formula, space group, functional, formation energy from the elements [eV atom⁻¹], measured
Sr2Pt8P, Amm2, r²SCAN, -0.8, -
Ti6Ge5, Ibam, r²SCAN, -0.7, "formation enthalpy -772 kJ/mol (give or take 0.052, by the third law with an estimated entropy, at 298 K, by Knudsen effusion mass spectrometry)"
V3Zn, Pm-3n, GGA-PBEsol, 0.0, -
GaSe, P-6m2, r2SCAN+rVV10, -0.7, formation enthalpy -0.824 eV/atom (298 K)